We ran DFT (PBE) on corundum-type Mg4Ta2O9 in P-3c1, #165 and found that its unit-cell edge length a is 5.210 Å and its unit-cell parameter c is 14.182 Å. Measurements on it find a = 5.165, c = 14.046 Å (diffraction). We ran PBE0 on YInO3 in P63cm, #185 and found that its unit-cell edge length a is 6.276 Å and its unit-cell parameter c is 12.247 Å. When it is measured, a = 6.273, c = 12.256 Å (powder X-ray diffraction). When face-centered cubic Pt is calculated with DFT (PBE), the unit-cell edge length a is 3.970 Å. In experiments on it, a = 3.923 Å (cubic, 300 K). We ran optB86b-vdW on B2 CoAl in Pm-3m, #221 and found that its unit-cell edge length a is 2.836 Å. In experiments on it, a = 2.86 Å (CsCl type). When pyrite-type RhSe2 is calculated with OFR2, the unit-cell edge length a is 6.010 Å. As measured, it has a = 5.964 Å (C2). When rhombohedral BiFeO3 is calculated with HSE06 hybrid DFT, the unit-cell edge length a is 5.578 Å and the unit-cell parameter c is 13.973 Å. Experiment gives BiFeO3 (R3c) a = 5.574, c = 13.856 Å (rhombohedral perovskite, powder, calcined at 840 C, multiphase sample, XRD Rietveld). We ran BLYP on vulcanite CuTe in Pmmn and found that its unit-cell edge length a is 3.897 Å, its lattice parameter b is 3.924 Å and its unit-cell parameter c is 13.626 Å. Experimentally, it has a = 3.154, b = 4.093, c = 6.962 Å (vulcanite, orthorhombic Pmmn, on the paper's own axes). We ran vdW-DF2 on penroseite (NiSe2) and found that its unit-cell edge length a is 6.254 Å. Experimentally, it has a = 5.96 Å (pyrite). When ordered scheelite-type Bi3FeMo2O12 is calculated with BLYP, the unit-cell edge length a is 17.297 Å, the lattice parameter b is 12.124 Å, the unit-cell parameter c is 5.412 Å and the crystallographic angle β is 107.67 deg. We ran r²SCAN0 on Co2VGa in Fm-3m, #225 and found that its unit-cell edge length a is 5.852 Å. Measurements on Co2VGa (Fm-3m) find a = 5.786 Å (298 K). We ran BEEF-vdW on BaB6 in Pm-3m, #221 and found that its unit-cell edge length a is 4.273 Å. In the lab, it shows a = 4.268 Å (cubic hexaboride). We ran optB88-vdW on ZnSO4·7H2O in P212121, #19 and found that its unit-cell edge length a is 6.696 Å, its lattice parameter b is 11.849 Å and its unit-cell parameter c is 11.983 Å. When cubic CaTiO3 in Pm-3m, #221 is calculated with RPBE, the unit-cell edge length a is 3.916 Å. Experimentally, it has a = 3.897 Å (cubic perovskite, high-temperature phase, above about 1400 C). When La3CuO2S3 in Pnma is calculated with r²SCAN0, the unit-cell edge length a is 14.054 Å, the lattice parameter b is 3.936 Å and the unit-cell parameter c is 12.543 Å. In experiments on it, a = 14.032, b = 3.934, c = 12.521 Å (diffraction, on the paper's own axes). We ran r²SCAN0 on YNiAl2 in Cmcm and found that its unit-cell edge length a is 4.009 Å, its lattice parameter b is 10.318 Å and its unit-cell parameter c is 6.795 Å. When CdMoTeO6 in P-421m, #113 is calculated with r²SCAN0, the unit-cell edge length a is 5.248 Å and the unit-cell parameter c is 9.133 Å. Experimentally, it has a = 5.284, c = 9.059 Å (powder X-ray diffraction). When rock-salt TiN in Fm-3m is calculated with DFT (PBEsol), the unit-cell edge length a is 4.203 Å. In the lab, TiN (Fm-3m) shows a = 4.249 Å. When HfRh in Pm-3m is calculated with BLYP, the unit-cell edge length a is 3.315 Å. Measurements on HfRh (Pm-3m) find a = 3.227 Å (experimental value quoted from Pearson's Handbook). We ran rev-vdW-DF2 on Pd2HfIn in Fm-3m, #225 and found that its unit-cell edge length a is 6.547 Å. In experiments on Pd2HfIn (Fm-3m), a = 6.53 Å (polycrystal, powder XRD). We ran LAK on Pb2VO2(SeO3)2Cl in P21, #4 and found that its unit-cell edge length a is 8.481 Å, its lattice parameter b is 5.350 Å, its unit-cell parameter c is 10.853 Å and its crystallographic angle β is 111.99 deg. Measurements on Pb2VO2(SeO3)2Cl (P21) find a = 8.333, b = 5.317, c = 10.71 Å (single crystal, 293 K, single-crystal X-ray diffraction, on the paper's own axes). We ran BEEF-vdW on Cs2CrO4 in Pnma and found that its unit-cell edge length a is 8.686 Å, its lattice parameter b is 6.504 Å and its unit-cell parameter c is 11.582 Å. Experiment gives it a = 8.363, b = 6.226, c = 11.135 Å (diffraction, on the paper's own axes). We ran r²SCANh on Ba4Ru3O10 in Cmce and found that its unit-cell edge length a is 5.772 Å, its lattice parameter b is 13.247 Å and its unit-cell parameter c is 13.054 Å. In the lab, Ba4Ru3O10 (Cmce) shows a = 5.774 Å (single crystal, 300 K, single-crystal X-ray diffraction, on the paper's own axes). When Bi7O5F11 in C2, #5 is calculated with revPBE, the unit-cell edge length a is 13.821 Å, the lattice parameter b is 5.830 Å, the unit-cell parameter c is 9.441 Å and the crystallographic angle β is 96.16 deg. In the lab, it shows a = 13.524, b = 5.529, c = 9.189 Å (293 K, powder X-ray diffraction, on the paper's own axes). We ran BLYP on sapphire (Al2O3) and found that its unit-cell edge length a is 4.833 Å and its unit-cell parameter c is 13.203 Å. Measurements on it find a = 4.75, c = 12.97 Å (corundum, hexagonal axes).